{"formula": "Ti4Se3Te5", "sg": "Cm", "xc": "rev-vdW-DF2", "E_f [eV atom⁻¹]": -0.76}
{"formula": "ST12 Ge", "case": "+1% biaxial strain parallel to (001), zero out-of-plane strain", "xc": "optB88-vdW", "calculated E_gap [eV]": 0.35}
{"formula": "Sn2Ge2SeTe3", "sg": "Pm", "xc": "r2SCAN+rVV10", "lattice parameter along the a axis [Å]": 4.690, "b-axis length [Å]": 4.193, "c [Å]": 11.86, "crystallographic density Dx [g/cm3]": 6.013, "mean nearest-neighbour (NN) spacing [Å]": 2.724, "β (conventional cell) [deg]": 90.70}
{"formula": "CsNaCd2Sb2", "sg": "P-3m1", "case": "-3% uniaxial strain along [1-100]", "xc": "PBEsol", "V/N [Å³/atom]": 31.2}
{"formula": "MgZrPdCd", "sg": "F-43m", "xc": "r²SCAN", "density of states within about 0.2 eV of the Fermi energy [states/eV per atom]": 0.488, "average electron speed at the Fermi level [10⁵ m/s]": 4.435, "modulus of rigidity (Hill average) [GPa]": 35.08, "VRH-averaged elastic modulus E [GPa]": 94.78, "elastic tensor component C11 [GPa]": 130.8, "elastic tensor component C12 [GPa]": 93.67}
{"formula": "Pb2Sb2Te3S2", "sg": "Cm", "xc": "MACE-MPA-0 (machine-learned potential)", "V/N [Å³/atom]": 33.8}
{"formula": "MgGaBSe2STe", "sg": "P1", "xc": "SG4", "remark": "doubtful", "hole effective mass (harmonic mean over directions) [m_0]": 1.050}
{"formula": "V3CP", "sg": "Cmcm", "case": "(001) biaxial strain, ε = -0.5%", "xc": "EV93", "density of states within about 0.2 eV of the Fermi energy [states/eV per atom]": 0.736}
{"formula": "Sn3Ge2Si7", "sg": "P3m1", "case": "+2% biaxial strain in the (11-20) plane, other dimensions held", "xc": "r²SCAN", "ΔE vs. the undeformed cell [meV atom⁻¹]": 10.58, "average in-plane stress (σxx + σyy)/2 (tensile > 0) [GPa]": 3.381}
{"formula": "FeCo3Pd3", "sg": "Imm2", "case": "at 8 GPa", "xc": "MACE-MPA-0 (machine-learned potential)", "V/N [Å³/atom]": 12.7}
{"formula": "C8O4S2", "sg": "Pca21", "xc": "rVV10", "electron effective mass m* [m_0]": 4.31}
{"formula": "tetragonal Mo5Si3", "xc": "MACE-MPA-0 (machine-learned potential)", "V/N [Å³/atom]": 14.3, "experiment": "volume 14.17 Å³/atom (diffraction)"}
{"formula": "BaSr2Lu2O6", "sg": "I4/mmm", "case": "cell parameters taken from BaSr2Sc2O6", "xc": "LDA", "calculated E_gap [eV]": 2.22}
{"formula": "In2BPAs2", "sg": "Pm", "xc": "PET-OMAD-S (machine-learned potential)", "remark": "without LO-TO splitting", "highest-frequency Γ mode without LO–TO splitting [cm⁻¹]": 710}
{"formula": "cubic perovskite KTaO3", "case": "+2% biaxial strain parallel to (110), zero out-of-plane strain", "xc": "DD-PBE0", "calculated lowest direct band-gap energy E_dir [eV]": 4.091, "experiment": "unstrained KTaO3 (Pm-3m): smallest direct gap 4.15 eV (295 K, spectroscopic ellipsometry)"}
{"formula": "C4H8N2O2Se", "sg": "P-1", "xc": "r2SCAN+D3(BJ)-ATM", "remark": "doubtful: the cell may not be fully relaxed", "electron effective mass m* [m_0]": 3.72}
{"formula": "Nb3SnO6", "sg": "P6322", "xc": "BEEF-vdW", "remark": "doubtful: the average over energy may be far from the value at the Fermi level itself, and can even change the other way", "density of states within about 0.4 eV of the Fermi energy [states/eV per atom]": 0.454}
{"formula": "CuScO2", "sg": "Fdd2", "xc": "MACE-MPA-0 (machine-learned potential)", "V/N [Å³/atom]": 16.4, "experiment": "CuScO2 (P63/mmc): volume 12.78 Å³/atom (11 K, diffraction)"}
{"formula": "Pd6MnNiS8", "sg": "P2/m", "case": "+0.5% [100] uniaxial strain", "xc": "r²SCAN", "density of states within about 0.4 eV of the Fermi energy [states/eV per atom]": 0.256, "degree of spin polarisation around EF [%]": 3.10, "largest on-site spin moment [μB]": 3.984, "ΔE vs. the undeformed cell [meV atom⁻¹]": 0.124, "uniaxial stress (tension positive) [GPa]": 0.478}
{"formula": "TlSe-type InGaSe2", "case": "+2.4% [110] uniaxial strain", "xc": "BEEF-vdW", "calculated E_gap [eV]": 0.16}
{"formula": "K2AgAuTe2", "sg": "C2/m", "xc": "EV93", "mean high-frequency relative permittivity": 4.824, "directionally averaged long-wavelength refractive index": 2.196}
{"formula": "ZnAl2O4", "sg": "P-42m", "xc": "PBEsol", "modulus of rigidity (Hill average) [GPa]": 51.63, "VRH-averaged elastic modulus E [GPa]": 135.3, "elastic tensor component C11 [GPa]": 163.8, "elastic tensor component C12 [GPa]": 118.9, "elastic tensor component C13 [GPa]": 91.22, "experiment": "ZnAl2O4 (gahnite, Fd-3m): shear modulus 95.1 GPa (Voigt-Reuss-Hill average, Brillouin scattering); ZnAl2O4 (spinel, Fd-3m): Young's modulus 242 GPa (ceramic, fully dense)"}
{"formula": "Ba2ScSnO6", "sg": "Fm-3m", "xc": "HSE06", "density of states within about 0.4 eV of the Fermi energy [states/eV per atom]": 0.592}
{"formula": "ZrTiMn2Co2", "sg": "C2221", "xc": "PBEsol+DMFT", "largest long-lived d-shell local moment in the paramagnetic state [μB]": 0.991, "maximum short-time (τ = 0) d-shell moment [μB]": 2.236, "quasiparticle mass renormalization": 1.788}